Computed values

1. Co3Ni4Pt [P4/mmm]: r2SCAN mean atomic volume 11.3 Å³ per atom
2. Cu2AgSbO4 [P2/c]: r2SCAN+rVV10 formation enthalpy -0.88 eV per atom
3. CaNaSb [Pnma]: r2SCAN relative total energy ΔE of the ZrBeSi-type polymorph -18 meV/atom
4. GaBe2Ni4Mn [P4/nmm]: r2SCAN ρ 7.59 g/cm³, energy above the lowest-energy combination of other phases 21 meV/atom, crystal binding energy relative to isolated atoms 4.44 eV per atom, electronic density of states at the Fermi level N(E_F) 0.35 per eV per atom
5. RuZr6O [P-1]: r2SCAN ρ 7.19 g/cm³, energy above the lowest-energy combination of other phases 56 meV/atom, crystal binding energy relative to isolated atoms 6.30 eV per atom, electronic density of states at the Fermi level N(E_F) 0.47 per eV per atom
6. SrSiF6 [R-3m]: PBE0 magnetic moment 0.00 Bohr magnetons per atom
7. Fe2MnV4 [I4/mmm]: r2SCAN bulk modulus B 119 GPa
8. Tc2PbSrO6 [R32]: r2SCAN formation enthalpy -1.96 eV per atom
9. V4MnFe3 [P-4m2], (102) surface: r2SCAN surface energy per unit area 2.55 J/m2
10. CuTiSr [I4/mmm]: r2SCAN mean atomic volume 28.2 Å³ per atom
11. PtNiCo2 [Ama2]: r2SCAN+DMFT at 600 K with a fixed double counting magnetic-ion contribution to the states at the poorer edge of the DMFT gap (0 if there is no gap or a wide band sets it) 0.00 %
12. scheelite-type VScO4 [I4_1/a]: r2SCAN bulk modulus B 174 GPa; vs measured: VScO4 (zircon, I41/amd): bulk modulus = 178 GPa (300 K, high-pressure powder XRD)
13. Mn3TiN3 [Pmmm]: r2SCAN mean atomic volume 10.1 Å³ per atom
14. AlMn2O2F3 [Pca2_1]: r2SCAN+U formation enthalpy -2.94 eV per atom
15. Sn2(PO4)F [P21/c]: r2SCAN+rVV10 theoretical E_g^dir 2.98 eV
16. zinc-blende MnN, double counting: fixed, bands: r2scan, kelvin: 600: r2SCAN+DMFT at 600 K with a fixed double counting magnetic-ion contribution to the states at the poorer edge of the DMFT gap (0 if there is no gap or a wide band sets it) 0.00 %
17. VRhInO6 [P2_1]: r2SCAN (remark: the magnetic order is undecided) magnetic moment 0.11 Bohr magnetons per atom
18. CoVNb [Imma]: r2SCAN magnetic moment 0.00 Bohr magnetons per atom
19. CrB2 [Cmmm]: r2SCAN formation enthalpy -0.35 eV per atom; vs measured: CrB2 (P6/mmm): formation enthalpy = -130 kJ/mol (298 K)
20. InSc2N3 [P4/nmm]: r2SCAN mean atomic volume 15.4 Å³ per atom
21. Hf2ZnCaN4 [R3m]: r2SCAN ρ 8.56 g/cm³, crystal binding energy relative to isolated atoms 5.90 eV per atom
22. LiScVO4 [Cmcm]: HSE06 theoretical electronic band gap 2.62 eV
23. ZrSc2PtO6 [C2/m]: r2SCAN magnetic moment 0.00 Bohr magnetons per atom
24. MoAg2K8S8 [Cc], (0 0 1) facet: r2SCAN surface energy per unit area 0.20 J/m2